When ScAlO3 in R-3c is calculated with DFT-PBEsol, the computed band gap is 3.94 eV.

We ran DFT (LDA) on the (100) surface of RbGaF4 in I-4m2 (14.8 Å film) and found that its surface energy is 0.08 J/m2.

When substitutional Tl on the Si site (site 2 of 2) in NiSi₃P₄ in Fmm2 (+0.75% biaxial strain in the (110) plane, 1/12 doping) is calculated with DFT-PBE (remark: doubtful: it includes the strain energy of another functional's geometry), the substitution energy is 1.89 eV.

When N substituting for As (site 1 of 6) in Ga7AlAs8 in Pm (1 in 16) is calculated with HSE06@PBE, the computed widest gap near the Fermi level is 0.809 eV and the computed gap between filled and empty levels is 0.809 eV.

We ran HSE06@PBE on a 2D form of β-indium monoselenide (1L) and found that its electron affinity is 4.13 eV. When InSe (layered, R3m) is measured, the electron affinity is 4.45 eV (few layers).

We ran optB88-vdW on La₂Ir₂I in P6₃/mmc and found that its density of states within about 0.4 eV of the Fermi level is 0.612 states/eV per atom.

When substitutional P on the S site in zinc-blende cadmium sulfide in F-43m (1 of 16 replaced) is calculated with MACE-MPA-0 (machine-learned potential), the substitution energy is 1.37 eV.

When a (11-20)-oriented surface of InGaN₂ in P3m1 (6.7 Å thick film) is calculated with r²SCAN+D4, the electron affinity is 4.44 eV.

We ran PBEsol+D3(BJ) on a (11-20)-oriented surface of MgZn₄S₅ in R3m (7.6 Å thick film) and found that its ionization energy is 6.10 eV.

When a (100)-oriented surface of ZrMoTe₈ in P422 (6.5 Å thick film) is calculated with DFT-PBEsol, the work function is 4.66 eV.

We ran DFT-PBEsol on substitutional Cl on the O site (site 2 of 4) in Sr₃Hf₂TaO₉ in P4/mmm (1 of 18 replaced) (remark: doubtful: the average over energy may be far from the value at the Fermi level itself, and can even change the other way) and found that its density of states within about 0.4 eV of the Fermi level is 0.161 states/eV per atom.

We ran PBE0 on substitutional Fe on the Mn site in CsRbMnF₆ in F-43m (1 of 4 replaced) (remark: doubtful) and found that its computed widest gap near the Fermi level is 4.425 eV.